First-principles data

ordered Sc<sub>0.75</sub>In<sub>0.25</sub>N (space group P4/mmm, #123), lead-for-indium substitution, 1/4 substitution by GGA-PBEsol → substitution energy 2.24 eV
GaAlO3 (space group R3c), Pb substituting for Ga, 1 in 8 by rSCAN (remark: doubtful: it includes the strain energy of another functional's geometry) → substitution energy 4.71 eV
YScIn<sub>2</sub>N<sub>4</sub> (space group Cm, #8) by GGA-PBE → CBM effective mass 0.16 m₀
ordered Cd<sub>0.25</sub>Zn<sub>0.75</sub>S(11-20) surface (space group P3m1, #156), 3.9 Å slab by GGA-PBE → mean nearest-neighbor separation 2.291 Å, slab thickness d between the centres of the outermost atoms 2.649 Å, separation of the closest pair of atoms 2.261 Å
SnSe<sub>2</sub>, neutral selenium monovacancy in a sheet, 36-atom supercell by GGA-PBE (remark: doubtful) → M<sub>tot</sub> per cell 0.454 μB, largest local spin magnetic moment μ<sub>spin</sub> 0.019 μB
La2Hf3CN4 (space group R-3m), O substituting for N (site 2 of 2), 25% O by GGA-PBEsol → near-Fermi-level density of states (DOS, window half-width ≈ 0.4 eV) 0.261 states/eV per atom
ScHfSi (space group P63/mmc) by PET-OMat-S (machine-learned potential) → ΔH<sub>f</sub> -0.50 eV/atom
ZrAgZnC<sub>2</sub> (space group I-4m2, #119) by r2SCAN+D3(BJ)-ATM → volume 18.8 Å^3/atom
InGaAlP3 (space group Imm2), (010) surface, 9.9 Å film by HSE06@PBE → calculated band gap E<sub>g</sub> 1.62 eV
CaGa<sub>2</sub>(10-10) surface (space group P6<sub>3</sub>/mmc, #194), 7.7 Å slab by PET-OMat-S (machine-learned potential) → surface energy γ 1.17 J m⁻²
hexagonal Na<sub>3</sub>Sb (space group P6<sub>3</sub>/mmc, #194), lead-for-sodium substitution (11-fold site), 1/18 substitution by PET-OMat-S (machine-learned potential) → substitution energy 0.93 eV
Be3CdS3Se (space group R3m), (11-20) surface, 9.0 Å film by r²SCAN → surface energy γ 0.19 J m⁻²
B-Ta<sub>2</sub>O<sub>5</sub> by SCAN → calculated widest band gap in the vicinity of the Fermi level 3.547 eV, calculated energy separation between the highest filled and lowest empty states 3.547 eV; vs experimental value: Ta2O5 (Amm2): band gap 4.0 eV (powder, diffuse reflectance)
ordered Sr<sub>0.5</sub>Ba<sub>0.5</sub>H<sub>2</sub> (space group P4/mmm, #123) by GGA-PBE → unit cell dimension a 4.297 Å, c 6.142 Å, D<sub>calc</sub> 3.352 g cm⁻³, mean nearest-neighbor separation 2.608 Å, separation of the closest pair of atoms 2.591 Å
cubic CdTe by GGA-PBE → volume 36.3 Å^3/atom; vs experimental value: volume 34.01 Å³/atom (diffraction)
Janus PtSSe, ultrathin sheet, N = 4 layers by PBE+D3(BJ) → mean nearest-neighbor separation 2.448 Å, vertical height h between the lowest and highest atoms 16.85 Å, average layer-to-layer distance 4.774 Å
Sn3SiGe4 (space group P3m1), Sb substituting for Ge (next to 1 Ge and 3 Si), 6.25% Sb by GGA-PBEsol (remark: doubtful) → M<sub>tot</sub> per cell 0.296 μB, largest local spin magnetic moment μ<sub>spin</sub> 0.012 μB
ZrAs<sub>2</sub>(001) surface (space group Pnma, #62), 13.5 Å slab by GGA-PBE (remark: doubtful: it includes the strain energy of another functional's geometry) → surface energy γ 1.26 J m⁻²
Al<sub>2</sub>NP(11-20) surface (space group P3m1, #156), 6.9 Å slab by GGA-PBE → calculated smallest direct gap 1.543 eV
Sb2S3 (space group R-3m), sheet, 2 layers by HSE06@PBE → calculated band gap E<sub>g</sub> 0.85 eV; vs experimental value: bulk Sb2S3 (antimonite, Pnma): band gap 1.7 eV
B4 MgSe by r2SCAN+D3(BJ) (remark: doubtful: it includes the strain energy of another functional's geometry) → ΔH<sub>f</sub> -1.47 eV/atom; vs experimental value: MgSe (phase not stated): formation enthalpy -272.9 kJ/mol
BiSbSe<sub>2</sub>Te (space group R3m, #160), ultrathin sheet, N = 2 layers by PBE+D3(BJ) → ionization energy 5.32 eV
ordered W<sub>0.5</sub>Mo<sub>0.5</sub>Si<sub>2</sub>, (010)-oriented slab, approximately 8 Å in thickness, {001}-oriented in the parent tetragonal frame, germanium in place of the outermost silicon by GGA-PBEsol → mean nearest-neighbor separation 2.598 Å, vertical height h between the lowest and highest atoms 6.679 Å, minimum distance d<sub>min</sub> from a substitution site to any atom in the rest of the slab 2.663 Å
ordered WS<sub>1.5</sub>Se<sub>0.5</sub> (space group C2/m, #12) by PBEsol+D3(BJ) → volume 17.1 Å^3/atom